Simulation summary

compound & symmetry & case & functional & remark & result & experiment \\
\hline
B1 lead(II) telluride & - & +2.4% (111) biaxial strain, out-of-plane dimension fixed & LDA & without LO-TO splitting & highest phonon wavenumber at q = 0 (without LO–TO splitting) 32 cm⁻¹ & unstrained PbTe (rocksalt, Fm-3m): highest zone-centre phonon 25.81 cm⁻¹ (single crystal, 100 K, inelastic neutron scattering) \\
NiPdGeSi & Pmm2 & - & AM05 & - & electronic DOS in a window of about ±0.2 eV centered on the Fermi energy 0.295 states/eV per atom; average band velocity magnitude at E$_{F}$ 6.481 10⁵ m/s & - \\
Sc2Al3BN6 & P3m1 & - & r2SCAN & - & reciprocal of the direction-averaged inverse hole effective mass 1.437 m_e & - \\
LiGa & Fd-3m & - & LDA & - & mean atomic volume 14 Å3/atom & volume 14.54 Å³/atom (diffraction) \\
Fe3C & Pnma & -1.5% biaxial strain in the (100) plane & PBEsol & - & distance from Fe to its farthest first-shell neighbor 1.977 Å & - \\
ordered Ge$_{0.25}$Si$_{0.75}$O$_{2}$ & P2/m & - & LDA & - & reciprocal of the direction-averaged inverse hole effective mass 1.264 m_e & - \\
NbSe$_{2}$F & Amm2 & at a pressure of 8 GPa & HSE06 & doubtful: the step to a band edge, which was taken from another method's bands, may not hold here & calculated electronic band gap 0.0 eV & - \\
4H-silicon carbide & P6$_{3}$mc & biaxially strained by -1.2% in the (0001) plane & GFN1-xTB (tight binding) & - & calculated electronic band gap 2.3 eV & unstrained SiC (4H, P63mc): band gap 3.27 eV (indirect, exciton gap) \\
Ba2Cu2PSb & P-6m2 & +1% biaxial strain in the (0001) plane & PET-OMAD-S (machine-learned potential) & - & mean atomic volume 26 Å3/atom & - \\
Ga4PAsSb2 & P3m1 & - & PET-MAD-S 1.6 (machine-learned potential) & - & lowest optical phonon frequency at Γ (imaginary shown as negative) 42.95 cm⁻¹ & - \\
GaIn$_{3}$PSb$_{3}$ & Pmm2 & biaxially strained by +2.25% in the (001) plane & PBE & - & elastic strain energy 6.134 meV/atom; mean in-plane stress (negative in compression) 1.296 GPa & - \\
fluorite-type Sn$_{2}$Pt & - & - & PBEsol & - & bulk elastic modulus 108 GPa & - \\
AgSb2Au & Cmmm & - & LDA & - & mean atomic volume 22 Å3/atom & - \\
B$_{7}$N$_{6}$P & I$\bar{4}$m2 & biaxially strained by +0.75% in the (001) plane & PET-OMAD-S (machine-learned potential) & - & mean atomic volume 7 Å3/atom & - \\
strontium calcium cobalt oxide (SrCaCo$_{2}$O$_{4}$) & I4/mmm & - & r2SCAN & - & electronic DOS in a window of about ±0.2 eV centered on the Fermi energy 0.608 states/eV per atom; spin polarisation of the electronic states near the Fermi level -81.81 %; largest single-site spin moment (m$_{max}$) 2.069 μB & - \\
lutetium cadmium selenide (Lu$_{2}$CdSe$_{4}$) & Fd$\bar{3}$m & biaxially strained by +0.5% in the (110) plane & PBEsol & - & mean atomic volume 27 Å3/atom & - \\